Calculated properties

LDA (VWN) run on AgCuCoSn (space group F-43m), at 10 GPa (remark: doubtful) finished: DOS spin polarization near E_F = -13.08 %, maximum spin magnetic moment on a single atom = 0.246 μB
GGA-PBE run on MgRuO3 (space group C2/c) finished: calculated electronic band gap = 0.00 eV
GGA-PBE run on ZrTiGe2 (space group Pmma), +4.5% shear strain between [010] and [001] finished: DOS near E_F (about ±0.2 eV) = 0.489 states/eV per atom, energy relative to the unstrained structure = 3.065 meV atom⁻¹, shear stress = 1.168 GPa
GGA-PBE run on CdZnPbGeO6 (space group R3) (remark: doubtful) finished: harmonic mean of the directional hole effective masses = 2.287 mₑ
HSE run on LaLuY2O6 (space group Pm), -3% uniaxial strain along [010] finished: calculated E_g^dir = 5.329 eV
PBE0 run on Ba2ZrTiO6 (space group No. 123) finished: calculated E_g^dir = 4.512 eV
GGA-PBEsol run on ScTlSe2 (space group R-3m) finished: lattice parameter a = 3.898 angstrom, cell parameter along the c axis = 22.76 angstrom, crystallographic density D_x = 6.776 g cm⁻³, average distance from each atom to its closest neighbor = 2.832 angstrom; vs expt.: a = 3.937, c = 23.194 Å (powder)
CHGNet 0.3.0 (machine-learned potential) run on RbHgF3 (space group No. 221), +3% biaxial strain in the (001) plane, other dimensions held finished: energy relative to the unstrained structure = 9.925 meV atom⁻¹, average in-plane normal stress (+ tensile, − compressive) = 2.609 GPa
HSE run on BaSrTi2O6 (space group Amm2) finished: calculated electronic band gap = 3.47 eV; vs expt.: Ba0.5Sr0.5TiO3 (alloy, Pm-3m): optical gap = 3.2 eV (film, spin-coated at 8000 rpm on Si, annealed at 850 C, Tauc plot from reflectance)
SevenNet-0 (machine-learned potential) run on TaPF (space group No. 156) (remark: doubtful: it includes the strain energy of another functional's geometry) finished: formation energy per atom = -1.17 eV per atom
GGA-PBEsol run on Ba2TiPbO6 (space group No. 123) finished: atomic volume = 14.0 Å^3/atom
r²SCAN run on Al3Ta3N8 (space group No. 174) finished: average electron effective mass = 0.84 mₑ